formula  space group  method  result  observed
Ca2SnO4  Imma  r²SCAN  bulk modulus B 115 GPa  Ca2SnO4 (orthorhombic Pb2PtO4-type, Pbam): bulk modulus 125 GPa (300 K, high-pressure synchrotron powder XRD)
C12H17Cl2N2O3Re  P1  r2SCAN+rVV10  closest N–H contact distance 1.02 Å; closest H–C contact distance 1.08 Å; closest C–O contact distance 1.21 Å; closest N–C contact distance 1.35 Å; closest Re–O contact distance 1.68 Å; closest H–Cl contact distance 2.18 Å  -
RuO2  Pbcn  r²SCAN  occupation n_4d per Ru atom 6.0; occupied Ru 4d band centre relative to EF -3.55 eV; occupation n_2p per O atom 4.8; occupied O 2p band centre relative to EF -5.16 eV  -
Co-Sn compound Co2Sn5  C2/c  r²SCAN  real part of the dielectric function at 633 nm 9.1; imaginary permittivity ε″ at 633 nm 30  -
Nb-Pd-Cu compound NbPd9Cu2  P4/mmm  r²SCAN  rigidity modulus 61.0 GPa; Young's modulus of elasticity 165 GPa; Poisson coefficient 0.35; crystal density 11.2 g cm⁻³; bulk modulus 184 GPa; elastic anisotropy (universal index) 1.0  -
niobium(V) oxynitride  C2/m  r²SCAN  electron effective mass 1.70 mₑ  -
EuHAt  P4/nmm  r2SCAN+rVV10 shifted to the HSE06 gap  calculated absorption onset relative to the band gap 0.45 eV; absorption threshold for vertical transitions at α = 10 μm⁻¹ 2.99 eV; direct contribution to the absorption coefficient at 589 nm 0.00 per μm; photovoltaic efficiency limit of a 0.5 μm film from direct optical transitions 6.0 %  -
BaRhSbF  P4/nmm  r²SCAN  DOS at the Fermi level (SOC included) 0.35 per eV per atom  -
Ni5Ir4  I4/mmm  r²SCAN  local magnetic moment on Ir 0.38 Bohr magnetons  -
Sr-Pt-Au-Ga compound Sr2PtAuGa4  Amm2  r²SCAN  average partial charge on strontium by Bader partitioning 1.38 e; average partial charge on platinum by Bader partitioning -1.50 e; average partial charge on gold by Bader partitioning -1.32 e; average partial charge on gallium by Bader partitioning 0.02 e  -
NaTlAs2O6  C2/c  r²SCAN  calculated Eg 3.06 eV  -
thallium gadolinium copper fluoride TlGdCu2F8  I422  r2SCAN+U  opposite-spin valence band edge below the VBM 0.03 eV; fully spin-polarised energy range at the bottom of the conduction band 2.58 eV  -
scandium aluminum tin carbide Sc2AlSnC  P4/mmm  r²SCAN  average partial charge on scandium by Bader partitioning 1.54 e; average partial charge on aluminum by Bader partitioning 1.57 e; average partial charge on tin by Bader partitioning -1.82 e; average partial charge on carbon by Bader partitioning -2.82 e  -
C6H4Ag2N8  Pna21  r2SCAN+rVV10  calculated lowest direct bandgap 1.93 eV  -
gadolinium zinc aluminum sulfide Gd3ZnAlS7  P63  r²SCAN  closest Zn–S contact distance 2.23 Å; closest Al–S contact distance 2.25 Å; closest Gd–S contact distance 2.78 Å  -
cobalt(III) phosphate  Pca21  r2SCAN+U  energy above the convex hull 69 meV/atom; crystal density 2.85 g cm⁻³  -